Q: What does PET-OMAD-S (machine-learned potential) give for Zr3ReAl3Si2 (P-62m, No. 189) (+2% [0001] uniaxial strain)?
A: The E(ε) − E(0) is 3.328 meV/atom and the uniaxial stress (tension positive) is 3.125 GPa.

Q: What does evGW@r²SCAN give for KNaZnCdSbP (P3m1, No. 156)?
A: The calculated VBM–CBM gap is 1.11 eV.

Q: What does r2SCAN meta-GGA give for K2MnBr4 (I4/mmm, No. 139) (remark: not the ground state)?
A: The atomic volume is 33.0 A^3/atom.

Q: What does CHGNet 0.3.0 (machine-learned potential) give for Y2Pd2In (P4/mbm)?
A: The polycrystalline shear modulus in the Voigt-Reuss-Hill approximation is 10.90 GPa, the Hill Young's modulus EH is 31.10 GPa, the second-order elastic constant C11 is 81.27 GPa, the second-order elastic constant C12 is 63.35 GPa, the second-order elastic constant C13 is 65.91 GPa and the second-order elastic constant C33 is 82.20 GPa.

Task: estimate the r2SCAN meta-GGA result for Ca2C (Fm-3m, No. 225).
Answer: atomic volume 20.4 A^3/atom

Task: estimate the DFT (PBEsol) result for ZnRhSi2 (P4/nmm, No. 129) (+4.5% [010] uniaxial strain).
Answer: atomic volume 14.4 A^3/atom

Task: estimate the DFT (PBEsol) result for wolframite-type GaTaO4 (P2/c, No. 13) ((010)-plane biaxial strain: +1%).
Answer: atomic volume 10.7 A^3/atom

Task: estimate the r2SCAN meta-GGA result for In3Al2P3Sb2 (Imm2, No. 44) (uniaxially strained by +1% along [100], zero transverse strain).
Answer: effective mass of electrons 0.10 m_e

Task: estimate the SevenNet-0 (machine-learned potential) result for VWZn (P3m1) (-2% biaxial strain in the (11-20) plane).
Answer: E(ε) − E(0) 12.52 meV/atom and mean in-plane stress σ∥ (positive = tensile) -7.267 GPa

Task: estimate the r²SCAN+D3(BJ) result for InPS2 (R-3m, No. 166).
Answer: calculated VBM–CBM gap 0.00 eV

Task: estimate the B3PW91 result for C2H2N2O (Pnma, No. 62).
Answer: calculated VBM–CBM gap 5.68 eV

Task: estimate the r2SCAN meta-GGA result for Y6As2Sb3Bi (C2/m, No. 12) ((001)-plane biaxial strain: -1.5%).
Answer: atomic volume 27.9 A^3/atom

Task: estimate the r2SCAN meta-GGA result for Co4Al2Si3Ge (Cm) (at 15 GPa).
Answer: atomic volume 11.5 A^3/atom

Task: estimate the MACE-MPA-0 (machine-learned potential) result for LuYAsSb (R3m, No. 160) (lattice fixed to that of LaYAsSb).
Answer: bulk modulus K 41 GPa

Q: What does r2SCAN meta-GGA give for Pt6In2SnSb (P-6m2, No. 187)?
A: The ΔEf is -0.36 eV atom⁻¹.

Q: What does MN12-SX give for CrAs2 (Pnn2, No. 34)?
A: The net magnetization is 0.00 μB per atom.

Q: What does r²SCAN0 give for tetragonal SrHfO3 (I4/mcm, No. 140)?
A: The calculated VBM–CBM gap is 6.79 eV.
In the lab, SrHfO3 (cubic perovskite, Pm-3m) shows a band gap of 6.1 eV.

Task: estimate the OFR2 result for YPdMn (Pmma, No. 51) (remark: not the ground state; doubtful: it includes the strain energy of another functional's geometry).
Answer: ΔEf -0.20 eV atom⁻¹

Q: What does revTPSS give for Cs2LiCrH6 (P-3m1, No. 164) (AFM stacking of FM (0001) layers)?
A: The calculated VBM–CBM gap is 2.75 eV.

Q: What does DFT (PBEsol) give for Rh21PdPt2 (Immm)?
A: The atomic volume is 13.7 A^3/atom.

Task: estimate the r²SCAN+D3(BJ) result for SeO3 (P-42_1c, No. 114) (under an applied pressure of 2 GPa) (remark: doubtful).
Answer: hole eff. mass (directional harmonic avg.) 6.619 m_e

Q: What does DFT (PBEsol) give for Na2O (I4_1/amd, No. 141)?
A: The ΔEf is -1.02 eV atom⁻¹.
Experiment gives Na2O (anti-fluorite, Fm-3m) a formation enthalpy of -99.4 kcal/mol (298 K).

Task: estimate the RS-DDH result for KRb5Ag2Br4 (C2/m) (-0.75% uniaxial strain along [100]).
Answer: calculated direct band gap 3.304 eV

Q: What does r2SCAN meta-GGA give for CrS (P6_3/mmc, No. 194) (remark: not the ground state; doubtful)?
A: The atomic volume is 16.7 A^3/atom.
Experimentally, it has a volume of 14.81 Å³/atom (diffraction).

Task: estimate the SCAN result for AlGaNAs (Pmm2, No. 25) (Pmm2-type order, 44% pairs of dissimilar atoms).
Answer: density of electronic states g(E) within roughly 0.4 eV on either side of the Fermi level 0.113 states/eV per atom

Task: estimate the r2SCAN meta-GGA result for NpBr4 (I4_1/amd, No. 141) (+2.25% equibiaxial strain in (100), other strain components zero).
Answer: maximum spin magnetic moment on a single atom 3.102 μB, E(ε) − E(0) 6.565 meV/atom and mean in-plane stress σ∥ (positive = tensile) 1.371 GPa

Task: estimate the mTASK result for Ba2SrZr2TiO9 (P-3m1).
Answer: effective mass of electrons 0.73 m_e

Task: estimate the MVS result for Sc3Ti3FeBiSb (P-62m, No. 189).
Answer: net magnetization 0.33 μB per atom

Q: What does DFT-LDA give for CuNi5Al2 (I4/mmm)?
A: The ΔEf is -0.46 eV atom⁻¹.

Q: What does PET-OMAD-S (machine-learned potential) give for BeCdGe2P4 (I-4, No. 82)?
A: The polycrystalline shear modulus in the Voigt-Reuss-Hill approximation is 43.02 GPa, the Hill Young's modulus EH is 109.3 GPa, the second-order elastic constant C11 is 118.7 GPa, the second-order elastic constant C12 is 60.12 GPa, the second-order elastic constant C13 is 59.26 GPa and the second-order elastic constant C33 is 120.5 GPa.

Task: estimate the Stillinger-Weber (force field) result for Cd5ZnSTe5 (P3m1).
Answer: atomic volume 31.3 A^3/atom

Task: estimate the LAK result for HgBe3S3Te (R3m).
Answer: density of electronic states g(E) within roughly 0.2 eV on either side of the Fermi level 0.198 states/eV per atom